Computed values

| Crystal | Symmetry | experiment | Theory | ΔH_f [eV per atom] |
|---|---|---|---|---|
| CoSbF₆ | R3̄ | - | r²SCAN+U | -2.3 |
| InPd₉ | I4/mmm | Pd0.9In0.1 (alloy, Fm-3m): formation enthalpy = -22.61 kJ/mol (320 K, liquid-tin solution calorimetry) | PBE | -0.1 |
| SnCaS₂ | Cmcm | - | r²SCAN+rVV10 | -1.4 |
| Fe₂HgSe₂ | I4/mmm | - | PBEsol | -0.2 |
| Re₂Ta | P6₃/mmc | - | r2SCAN | -0.2 |
| Sn₂LiAs₂ | R3̄m | - | r2SCAN | -0.3 |
| Fe₃O₂Br₅ | Cmcm | - | r²SCAN+U+rVV10 | -0.8 |
| CaMn2Ga2 | Immm | - | r2SCAN | -0.3 |
| TaCsF₆ | R3̄ | - | PBE0 | -3.4 |
| AuK₂CsO₂ | Pnma | - | r2SCAN | -1.2 |
| Ga₂Te₃ | Cc | Ga2Te3 (α, F-43m): formation enthalpy = -239 kJ/mol, or -0.495 eV/atom | HSEsol | -0.4 |
| OsRuNa₂O₆ | R3̄ | - | r2SCAN | -1.4 |
| PbCa₂F₆ | P6̄ | - | HSE06 | -3.5 |
| NbTaTi | Pnma | - | r2SCAN | 0.0 |
| Fe₃NaGe₂O₈ | Pmna | - | r²SCAN+U | -1.8 |
| Rb3Ag2Au5 | Cmmm | - | r2SCAN | -0.3 |